First-principles data

MACE-MPA-0 (machine-learned potential) run on MgZnHg2SeTe3 (Pmm2) finished: formation energy = -0.44 eV per atom
SevenNet-l3i5 (machine-learned potential) run on ZrIrAgAl intermetallic (F-43m, cubic) (remark: without LO-TO splitting) finished: highest zone-center phonon = 224 cm⁻¹
DFT-r2SCAN run on MgZnO2 (P4/nmm), +1.5% uniaxial strain along [100] finished: calculated smallest direct gap = 3.667 eV; vs measured: MgZnO2 (alloy, P63mc): band gap 4.5 eV (film)
r2SCAN+D4 run on Ag2Se (P212121) (remark: doubtful: it includes the strain energy of another functional's geometry) finished: formation energy = -0.13 eV per atom; vs measured: formation enthalpy -43 kJ/mol (298 K, thermochemical tables)
PET-MAD-S 1.6 (machine-learned potential) run on ordered MgTe0.25S0.75 (Cm, monoclinic) finished: shear modulus (Hill average) = 17.88 GPa, Young's modulus (Hill average) = 48.03 GPa, highest zone-centre vibration of the computed cell = 344.5 cm⁻¹, energy of mixing from MgTe and MgS in the P63mc structure = 46.31 meV/atom, Poisson's ratio (Hill average) = 0.343, longitudinal speed of sound in a polycrystal = 5.312 km/s
r2SCAN+SOC run on indium gold antimonide InAu2Sb (Pm, monoclinic) finished: density of states within about 0.2 eV of the Fermi level = 0.386 states/eV per atom, mean Fermi velocity = 9.073 10⁵ m/s
DD-r2SCANH+SOC run on GaAl3BAs5 (R3m, rhombohedral), +1.5% biaxial strain in the (0001) plane finished: calculated smallest direct gap = 0.752 eV
DFT-PBEsol run on radium strontium selenide Ra2SrSe3 (Immm, orthorhombic) finished: mean electronic relative permittivity = 5.389, long-wavelength refractive index (mean over directions) = 2.321
DFT-r2SCAN run on Rh5Ni intermetallic (P4/mmm, tetragonal), +2% uniaxial strain along [001] finished: mean transverse strain = -0.636 %
r2SCAN-L run on Cu2Al intermetallic (Cmc2_1, orthorhombic) finished: volume = 13.0 Å³ per atom
GAM run on Nb3Mo5 intermetallic (Cmmm, orthorhombic) finished: formation energy = -0.10 eV per atom
HISS run on RaAgSF (P4/nmm) finished: lowest optical phonon at the zone centre (negative if imaginary) = 46.00 cm⁻¹
DFT-r2SCAN run on K2AgSbO4 (I-4, tetragonal), -2% biaxial strain in the (001) plane (remark: without LO-TO splitting) finished: highest zone-center phonon = 705 cm⁻¹
DFT (LDA) run on HfPd5 intermetallic (Cmmm, orthorhombic) finished: density of states within about 0.2 eV of the Fermi level = 0.453 states/eV per atom
DFT-HSE06 run on CrB-type ScSi, -3% uniaxial strain along [010], other dimensions held finished: calculated band gap = 0.00 eV; vs measured: unstrained ScSi (Cmcm): band gap 0 eV (metallic, no gap)
PET-OMat-S (machine-learned potential) run on Y3CoZn2 intermetallic (P4/mmm, tetragonal) (remark: without LO-TO splitting) finished: highest zone-center phonon = 175 cm⁻¹
DFT-HSE06 run on ordered Y2Zr0.5Ti0.5Zn3 (C2/m, monoclinic) finished: density of states within about 0.4 eV of the Fermi level = 0.519 states/eV per atom, spin polarisation near the Fermi level = 0.06 %, largest spin moment on one atom = 1.677 μB
DFT-r2SCAN run on barium zinc bismuth phosphide Ba2Zn4Bi3P (C222, orthorhombic), +3% biaxial strain in the (001) plane finished: lowest optical phonon at the zone centre (negative if imaginary) = 27.75 cm⁻¹
r2SCAN+rVV10 run on LiOH (Ama2) finished: volume = 7.6 Å³ per atom; vs measured: LiOH (P4/nmm): volume 9.08 Å³/atom (diffraction)
G0W0+BSE run on ordered Ga0.2Al0.8N (Immm, orthorhombic) finished: refractive index at 589 nm with excitons = 2.329
r2SCAN+D3(BJ) run on tin platinum telluride SnPt3Te8 (C2/m, monoclinic) finished: mean distance from the Te site to its 3 nearest neighbours = 2.764 Å
DFT-r2SCAN run on Ca2PdAu intermetallic (Amm2, orthorhombic) finished: density of states within about 0.2 eV of the Fermi level = 0.386 states/eV per atom, mean Fermi velocity = 5.889 10⁵ m/s, Drude plasma energy (mean over directions) = 4.307 eV, resistivity times mean free path, ρλ (mean over directions) = 19.30 10⁻¹⁶ Ω m²
DFT-HSE06 run on YZn3Ru2 intermetallic (Cmmm, orthorhombic) finished: volume = 16.6 Å³ per atom
DFT-PBEsol run on Nowotny–Juza LiZnP finished: shear modulus (Hill average) = 55.02 GPa, Young's modulus (Hill average) = 130.9 GPa, elastic constant C11 = 135.3 GPa, elastic constant C12 = 37.79 GPa, elastic constant C44 = 59.64 GPa